formula, symmetry, method, atomic volume [Å^3/atom], expt.
Si5As3H, P-3m1, r²SCAN+rVV10, 21.2, -
Cr2SiO4, "Fddd, #70", r²SCAN+U+rVV10, 10.8, volume 10.89 Å³/atom (diffraction)